orthorhombic Cd2 Hg2 S1 Se1 Te2 (space group Pmm2, orthorhombic), (001) biaxial strain, ε = -1% by Stillinger-Weber (force field) => elastic strain energy 1.171 meV atom⁻¹, average in-plane normal stress (+ tensile, − compressive) -0.630 GPa
Mn3NiN (space group P4/mmm) by GGA-PBE (remark: doubtful: it includes the strain energy of another functional's geometry) => formation energy from the elements -0.13 eV atom⁻¹
cubic aluminum antimonide (space group F4̄3m, cubic) by RPBE => V/N 30.8 Å³ per atom [experiment: volume = 28.86 Å³/atom (diffraction)]
rhombohedral Hf1 Mg2 S6 Zr1 (space group R3, rhombohedral), cell parameters taken from Mg₂ZrTiS₆ by GGA-PBE => calculated bandgap energy 1.59 eV
L12 NbCo₃ by GGA-PBEsol => V/N 11.5 Å³ per atom
LuAlO3 (space group R3c), +1.6% biaxial strain in the (0001) plane by GGA-PBEsol (remark: without LO-TO splitting) => highest optical phonon frequency at Γ 720 cm⁻¹
rock-salt germanium carbide (space group Fm3̄m, cubic) by GGA-PBEsol => V/N 10.2 Å³ per atom
CuPt-ordered In₀.₅Al₀.₅P by HSE06@PBE => calculated bandgap energy 2.06 eV [experiment: In0.5Al0.5P (alloy, F-43m): smallest direct gap = 2.61 eV (film, 6e+17 carriers per cm³, p-type cladding layer in laser structure, photoreflectance)]
trigonal Cu2 In1 O4 Sc1 (space group P3̄m1, trigonal) by GGA-PBE => formation energy from the elements -1.76 eV atom⁻¹
SnWO5 (space group I4mm) by r²SCAN (remark: without LO-TO splitting) => highest optical phonon frequency at Γ 1040 cm⁻¹
TaNb5Mo6Al4 (space group C2), -2.4% biaxial strain in the (001) plane by GGA-PBE => density of states within about 0.4 eV of the Fermi energy 0.836 states/eV per atom, elastic strain energy 26.55 meV atom⁻¹, average in-plane normal stress (+ tensile, − compressive) -10.86 GPa
cubic Ga4 N3 P1 (space group P4̄3m, cubic) by PBE+D3(BJ) => V/N 13.5 Å³ per atom
hexagonal Cu1 Ni3 Sn2 (space group P6̄m2, hexagonal) by AM05 => density of states within about 0.2 eV of the Fermi energy 0.438 states/eV per atom
orthorhombic tridymite (SiO2) (space group C2221), +2% biaxial strain in the (001) plane, other dimensions held by GGA-PBE => calculated smallest valence-to-conduction band gap at the same k-point 5.466 eV [experiment: unstrained SiO2 (P42/mnm): optical gap = 8.75 eV (single crystal, 290 K, optical absorption threshold)]
trigonal Mo1 S2 Te2 W1 (space group P3m1, trigonal), P = 2 GPa by rev-vdW-DF2 => V/N 20.6 Å³ per atom
trigonal Al2 Cd1 O6 Si1 (space group P3̄m1, trigonal) by optB88-vdW => hole conductivity effective mass (directional harmonic mean) 1.405 m_0
Ga5AlP6 (space group C222), +1.2% biaxial strain in the (001) plane by r²SCAN => calculated smallest valence-to-conduction band gap at the same k-point 1.768 eV
PrO2 (space group Fm-3m) by PET-OMat-S (machine-learned potential) => V/N 15.6 Å³ per atom [experiment: volume = 13.08 Å³/atom (diffraction)]
triclinic ordered Hf₀.₇₅Zr₀.₂₅O₂ (space group P1̄, triclinic) by r2SCAN+rVV10 => formation energy from the elements -3.81 eV atom⁻¹
double perovskite strontium copper tellurate by r2SCAN+rVV10 => c44 47.29 GPa, maximum atom-resolved spin moment 0.696 μ_B, ν_VRH 0.318, polycrystalline longitudinal sound velocity 5.899 km/s, isotropic aggregate V_S 3.050 km/s, θ_D from the mean sound velocity 439.0 K [experiment: ordered moment = 0.69 μB (tetragonal double perovskite, powder, for Cu, 1.5 K, neutron diffraction), Debye temperature = 381 K (polycrystal, calorimetric, T^3 term of the heat capacity below 10 K)]
orthorhombic Pb1 S1 Sn1 Te1 (space group Pmm2, orthorhombic), (001) biaxial strain, ε = +1.5% by r²SCAN => d_max from Pb to its first coordination shell 3.206 angstrom, strain perpendicular to the (001) plane -1.242 %
In2Si2O7 (space group C2/m), on the lattice of In2Ge2O7 by GGA-PBE => calculated smallest valence-to-conduction band gap at the same k-point 1.926 eV
trigonal Ag2 Al3 (space group P3̄m1, trigonal) by r2SCAN+D4 => density of states within about 0.2 eV of the Fermi energy 0.275 states/eV per atom
trigonal ordered ZnS₀.₅Se₀.₅ (space group P3m1, trigonal), uniaxially strained by +2% along [112̄0], zero transverse strain by LDA => elastic strain energy 2.852 meV atom⁻¹, σ (uniaxial, tension positive) 2.411 GPa
tetragonal cupric oxide (space group P4₂/mmc, tetragonal) by LDA => density of states within about 0.2 eV of the Fermi energy 0.529 states/eV per atom, avg. Fermi velocity v_F 3.141 10⁵ m/s
HfSiO4 (space group I41md), at 15 GPa by GGA-PBE => V/N 9.9 Å³ per atom [experiment: HfSiO4 (I41/amd) at ambient pressure: volume = 10.73 Å³/atom (diffraction)]
cubic Fe1 Ni6 Pt1 (space group Fm3̄m, cubic) by LDA => density of states within about 0.2 eV of the Fermi energy 1.188 states/eV per atom, spin polarization near the Fermi level -64.57 %, maximum atom-resolved spin moment 2.891 μ_B
zinc-blende AlP (space group F-43m), -1% biaxial strain in the (110) plane by GGA-PBEsol => frequency of the lowest Γ-point optical mode (negative values denote imaginary frequencies) 439.6 cm⁻¹, average ε_∞ 8.310, directionally averaged long-wavelength refractive index 2.883 [experiment: unstrained AlP (sphalerite, F-43m): electronic permittivity = 7.5 (derived from refractive index measurements); unstrained AlP (zincblende, F-43m): refractive index = 3 (298 K)]
Ga3AlPAs3 (space group Cm), +0.8% biaxial strain in the (010) plane by GGA-PBEsol => V/N 22.3 Å³ per atom
trigonal Ag2 Cd1 O4 Ti1 (space group P3̄m1, trigonal) by LDA => calculated bandgap energy 0.00 eV
theta-alumina by GGA-PBE => hole conductivity effective mass (directional harmonic mean) 4.132 m_0
WMo3S7Te (space group P3m1), -2% biaxial strain in the (0001) plane by GFN1-xTB (tight binding) => elastic strain energy 9.103 meV atom⁻¹, average in-plane normal stress (+ tensile, − compressive) -4.321 GPa